DFT results

triclinic ordered Mg₀.₅Zn₀.₅Se₀.₅S₀.₅ (space group P1, no. 1), -1.2% biaxial strain in the (001) plane; PET-MAD-S 1.6 (machine-learned potential); strain energy per atom: 1.937 meV atom⁻¹; average in-plane normal stress (+ tensile, − compressive): -1.139 GPa
orthorhombic MgHg₂Se₃ (space group Cmc2₁, no. 36); HSE06; volume: 28.4 Å³/atom
orthorhombic CaPtPb₂O₆ (space group Cmmm, no. 65), at 7.5 GPa; GGA-PBEsol (remark: without LO-TO splitting); highest Γ-point phonon frequency: 651 cm-1
CaLi2As2 (space group P-3m1); GGA-PBEsol; out-of-plane (c-axis) ρλ product: 151.9 10⁻¹⁶ Ω m²
tetragonal Li₂TlAsTe₄ (space group I4̄2m, no. 121); r²SCAN; volume: 31.6 Å³/atom
tetragonal Y₃Fe₂Cd (space group P4/mmm, no. 123); PET-OMat-S (machine-learned potential) (remark: without LO-TO splitting); highest Γ-point phonon frequency: 176 cm-1
tetragonal HfTaCu (space group P4/nmm, no. 129); AM05; volume: 16.7 Å³/atom
trigonal Li₂SiF₆ (space group P3̄1m, no. 162); PET-MAD-S 1.6 (machine-learned potential); volume: 9.0 Å³/atom
orthorhombic NbGa (space group Cmcm, no. 63); HISS; volume: 16.2 Å³/atom
tetragonal Sc₂InYN₄ (space group P4mm, no. 99); WC (remark: doubtful: it includes the strain energy of another functional's geometry); E_f: -1.40 eV/atom
trigonal Mn₅Hg₃S₈ (space group P3m1, no. 156); PET-OMat-S (machine-learned potential) (remark: not the ground state); volume: 24.0 Å³/atom
cubic NbRuAs (space group F4̄3m, no. 216); HSE12s; computed minimum direct band gap: 2.481 eV
Ga2AlSb3 (space group I-4m2), +1.2% uniaxial strain along [100]; HSE06; computed energy band gap: 0.98 eV
monoclinic Ba₂CuAgCd₂S₅ (space group Cm, no. 8); evGW0@PBEsol; computed energy band gap: 1.79 eV
Mg3BN3 (space group P4/mmm), +1.2% uniaxial strain along [001]; r²SCAN; strain energy per atom: 1.244 meV atom⁻¹; σ (uniaxial, tension positive): 3.110 GPa
Co4Al5Si3 (space group P-43m); r²SCAN; DOS within ~0.4 eV of EF: 0.617 states/eV per atom; Voigt–Reuss–Hill shear modulus: 58.88 GPa; Young's modulus E in the Hill approximation: 156.3 GPa; largest normal-mode wavenumber at the simulation cell's Brillouin-zone center: 364.9 cm-1; formation energy referenced to the Fm3̄m phases of CoSi₂ and CoAl₂: -23.29 meV atom⁻¹; ν (Hill average): 0.327
ramsdellite-type TiO₂, -1.2% biaxial strain in the (100) plane; HSE06; volume: 11.2 Å³/atom [experiment: unstrained TiO2 (Pnma): volume = 11.43 Å³/atom (diffraction)]
cubic Ti₃In (space group Pm3̄m, no. 221); r²SCAN; volume: 17.9 Å³/atom
monoclinic NiAuBi₃ (space group P2₁/m, no. 11); HSE06; DOS within ~0.2 eV of EF: 0.364 states/eV per atom; Voigt–Reuss–Hill shear modulus: 15.38 GPa; Young's modulus E in the Hill approximation: 41.82 GPa; ν (Hill average): 0.360; longitudinal wave velocity of the polycrystalline aggregate: 2.433 km/s; aggregate shear-wave velocity VS: 1.139 km/s
trigonal Cd₅HgSe₆ (space group P3m1, no. 156); SOGGA11-X; computed minimum direct band gap: 2.720 eV
tetragonal ordered Mg₀.₅Cd₀.₅S (space group P4̄m2, no. 115); AM05; computed energy band gap: 2.17 eV
monoclinic ordered Cd₀.₂₅Mg₀.₇₅Se₀.₅S₀.₂₅Te₀.₂₅ (space group Cm, no. 8); PET-OMAD-S (machine-learned potential) (remark: without LO-TO splitting); highest Γ-point phonon frequency: 304 cm-1
hexagonal Ta₂WNbP₄ (space group P6̄m2, no. 187); SevenNet-l3i5 (machine-learned potential); E_f: -0.90 eV/atom
Al2B3N5 (space group R3m), -1.5% biaxial strain in the (0001) plane; r2SCAN+D3(BJ); volume: 7.4 Å³/atom
rhombohedral CoI₃ (space group R3̄, no. 148), at 4.5 GPa; DD-r2SCANH; computed minimum direct band gap: 1.512 eV
rhombohedral Y₂AlC (space group R3̄m, no. 166); PET-OMat-S (machine-learned potential); volume: 21.9 Å³/atom
hexagonal CrAl₂ (space group P6/mmm, no. 191); HISS (remark: doubtful: the run may have ended in a false, metastable or unconverged electronic or spin state; without LO-TO splitting); highest Γ-point phonon frequency: 329 cm-1
famatinite-type Cu₃AsSe₄, -0.8% uniaxial strain along [001]; PET-OMAD-S (machine-learned potential); volume: 20.9 Å³/atom
tetragonal Y₂Sb (space group P4/nmm, no. 129); MS-PBEl; computed energy band gap: 0.00 eV
rhombohedral Ca₃Ta₂O₈ (space group R3̄m, no. 166); r²SCAN; effective mass of electrons: 0.46 m_0
rhombohedral Hf₂Nb₅ (space group R3̄m, no. 166); HSE06; volume: 19.1 Å³/atom
tetragonal La₂RuAgC (space group P4/mmm, no. 123); PBEsol+SOC; DOS within ~0.2 eV of EF: 0.541 states/eV per atom